DFT results

At the PBE level, the (11-20) surface of CoCu (P-6m2) (12.3 Å film) shows a net magnetization of 0.81 μB/atom.
At the PBE level, a (100) film of TiGeSb (about 7 Å thick, with lutetium in place of the outermost antimony) shows a net magnetization of 0.13 μB/atom.
At the r2SCAN level, tetragonal VMn7N2 (P4/mmm, tetragonal) (remark: doubtful) shows a net magnetization of 1.74 μB/atom.
According to PBEsol, orthorhombic Fe2SeTe (Pmmn, orthorhombic) has a net magnetization of 0.79 μB/atom.
According to PBE+D3(BJ), rhombohedral CeLaTeI2 (R3m, rhombohedral) has a net magnetization of 0.24 μB/atom.
According to PBE, a (11-20)-oriented surface of rhombohedral MnCoS2 (R-3m, rhombohedral) (5.3-Å-thick slab) has a net magnetization of 1.19 μB/atom.
At the PBE level, the (100) surface of TiNbO4 (I-4m2) (5.9 Å film) shows a net magnetization of 0.00 μB/atom.
According to r2SCAN, a (110)-oriented surface of orthorhombic FeCoNi2 (Pmm2, orthorhombic) (4.1-Å-thick slab) has a net magnetization of 1.61 μB/atom.
At the PBEsol level, a (11-20)-oriented surface of hexagonal RhCo (P-6m2, hexagonal) (9.2-Å-thick slab) shows a net magnetization of 1.30 μB/atom.
According to PBEsol, trigonal Fe2PdCo3Ni3 (P31m, trigonal) has a net magnetization of 1.41 μB/atom.
At the r2SCAN level, Co3NiGe2 (Pm) shows a net magnetization of 0.44 μB/atom.
According to r2SCAN, a sheet of monoclinic VSnSe4 (P2/m, monoclinic) (1-layer) (remark: doubtful) has a net magnetization of 0.16 μB/atom.
According to PBE, a (001)-oriented surface of monoclinic Fe4B3 (C2/c, monoclinic) (3.7-Å-thick slab) has a net magnetization of 1.01 μB/atom.
According to r2SCAN, orthorhombic V2TaNbO8 (C222, orthorhombic) has a net magnetization of 0.33 μB/atom.
According to optB88-vdW, the (001) surface of marcasite FeTe2 (Pnnm) (3.8 Å film) has a net magnetization of 0.54 μB/atom.
At the PBE+D3(BJ) level, a (001)-oriented surface of stranskiite (CuZn2As2O8) (18.8-Å-thick slab) shows a net magnetization of 0.08 μB/atom.
According to PBE, a (10-11)-oriented surface of hexagonal NbFe6Ge6 (P6/mmm, hexagonal) (11.5-Å-thick slab) has a net magnetization of 0.96 μB/atom.
According to LDA, a (010)-oriented surface of orthorhombic MnNiP (Pnma, orthorhombic) (6.9-Å-thick slab) has a net magnetization of 1.11 μB/atom.
According to PBEsol, orthorhombic MnAs (Pnma, orthorhombic) has a net magnetization of 0.81 μB/atom. Experiment gives MnAs (hexagonal NiAs-type, P63/mmc) a saturation moment per atom of 1.725 μB (4.2 K).
According to r2SCAN, a (0001)-oriented surface of rhombohedral VAlO3 (R-3, rhombohedral) (9.1-Å-thick slab) has a net magnetization of 0.40 μB/atom.
At the LDA level, a sheet of rhombohedral VFeBr6 (R3, rhombohedral) (1-layer) (remark: not the ground state) shows a net magnetization of 0.75 μB/atom.
At the PBEsol level, a (100)-oriented surface of tetragonal CeCu2Ge2 (I4/mmm, tetragonal) (4.1-Å-thick slab) shows a net magnetization of 0.16 μB/atom.
According to PBE+rVV10L, a sheet of tetragonal Fe2AsI (P4mm, tetragonal) (4-layer-thick film) has a net magnetization of 1.18 μB/atom.
At the PBE level, a (111) film of Co (about 8 Å thick, with palladium in place of the outermost cobalt) shows a net magnetization of 0.96 μB/atom.
According to r2SCAN, a (110)-oriented surface of CsCl-type GdCd (Pm-3m, cubic) (5.3-Å-thick slab) has a net magnetization of 4.04 μB/atom.
According to PBEsol, a (100)-oriented surface of orthorhombic Li2VAlO4 (Pmmn, orthorhombic) (8.1-Å-thick slab) has a net magnetization of 0.25 μB/atom.
At the PBE level, HfVO4 (F222) shows a net magnetization of 0.17 μB/atom.
At the MS2 level, a (0001) film of MgO (about 11 Å thick, with nickel in place of the outermost magnesium) shows a net magnetization of 0.40 μB/atom.
At the PBEsol level, a (100)-oriented surface of tetragonal VNbO4 (I-4m2, tetragonal) (3.9-Å-thick slab) shows a net magnetization of 0.28 μB/atom.
At the HSE06 level, monoclinic VSnS4 (P2/m, monoclinic) shows a net magnetization of 0.17 μB/atom.
At the PBE level, TiVO4 (Cmcm) shows a net magnetization of 0.16 μB/atom.
According to PBEsol, CoPd2Ni (R3m) has a net magnetization of 0.81 μB/atom.